{"formula": "Na2MnN2", "sg": "P-3m1", "xc": "HSE06", "calculated VBM–CBM gap [eV]": 0.00}
{"formula": "Sr2ZrTiO6", "sg": "Pmm2", "xc": "HSE06", "calculated VBM–CBM gap [eV]": 3.93}
{"formula": "TiCrAlC", "sg": "P3m1", "case": "at a pressure of 2 GPa", "xc": "r²SCAN", "calculated VBM–CBM gap [eV]": 0.00}
{"formula": "Pb2HfTiO6", "sg": "I4mm", "case": "(100) in-plane biaxial strain of -1%", "xc": "RPBE", "calculated VBM–CBM gap [eV]": 2.30}
{"formula": "Al4PSb3", "sg": "P-4m2", "xc": "PBE+D3(BJ)", "calculated VBM–CBM gap [eV]": 0.81}
{"formula": "PbSi7C8", "sg": "R3m", "case": "(0001) plane strained biaxially by +1%, remaining dimensions unchanged", "xc": "GFN1-xTB (tight binding)", "calculated VBM–CBM gap [eV]": 1.52}
{"formula": "ScInO3", "sg": "P63/mmc", "case": "keeping the ScGaO3 lattice", "xc": "PBE0", "calculated VBM–CBM gap [eV]": 5.01}
{"formula": "Ga2TeSe", "sg": "R3m", "xc": "HSE06@PBE", "calculated VBM–CBM gap [eV]": 0.74, "measured": "GaTe0.5Se0.5 (alloy, monoclinic, C2/m): band gap 1.8 eV (nanostructure, photoluminescence)"}